Task: estimate the r2SCAN+rVV10 result for orthorhombic Y₃ScO₄Br₄ (Amm2, No. 38).
Answer: atomic volume 20 Å³ per atom

Q: What does r2SCAN+rVV10 give for orthorhombic LaSc₂Te₄ (Cmcm, No. 63)?
A: The atomic volume is 30 Å³ per atom.

Q: What does r2SCAN meta-GGA give for monoclinic MnSbSe (P2₁/c, No. 14)?
A: The atomic volume is 24 Å³ per atom.

Q: What does r2SCAN meta-GGA give for tetragonal LaCu₄P₃ (P4/mmm, No. 123)?
A: The atomic volume is 16 Å³ per atom.
Experiment gives LaCu4P3 (P4/nmm) a volume of 15.40 Å³/atom (90 K, diffraction).

Q: What does r2SCAN meta-GGA give for orthorhombic YCo₂Si₄ (Pnma, No. 62)?
A: The atomic volume is 14 Å³ per atom.

Q: What does r2SCAN meta-GGA give for hexagonal Zr₃Ti₂Ni₃ (P6₃/mcm, No. 193)?
A: The atomic volume is 17 Å³ per atom.

Task: estimate the r2SCAN meta-GGA result for Sc2MgPd2Zn2 (C2/m).
Answer: atomic volume 17 Å³ per atom

Task: estimate the r2SCAN meta-GGA result for Sc2WC2 (C2/c).
Answer: atomic volume 14 Å³ per atom

Q: What does r2SCAN meta-GGA give for Sr2La2In3 (R-3m)?
A: The atomic volume is 36 Å³ per atom.

Task: estimate the r2SCAN meta-GGA result for Ca3Sc2NpN6 (C2/m).
Answer: atomic volume 13 Å³ per atom

Task: estimate the r2SCAN meta-GGA result for monoclinic Ba₃Pd₇Ge₄ (C2/m, No. 12).
Answer: atomic volume 22 Å³ per atom

Q: What does r2SCAN meta-GGA give for Ca8P5Cl (I-4)?
A: The atomic volume is 24 Å³ per atom.

Task: estimate the r2SCAN meta-GGA result for tetragonal La₂Ni₃IrSi₄ (P-4m2, No. 115).
Answer: atomic volume 16 Å³ per atom

Task: estimate the r2SCAN meta-GGA result for Hf2(AsO4)2(SO4) (Cc).
Answer: atomic volume 16 Å³ per atom

Task: estimate the r2SCAN meta-GGA result for tetragonal MoFe₂GaN (P4/mmm, No. 123).
Answer: atomic volume 12 Å³ per atom

Task: estimate the r2SCAN+rVV10 result for NaY3Te4 (Cmmm).
Answer: atomic volume 29 Å³ per atom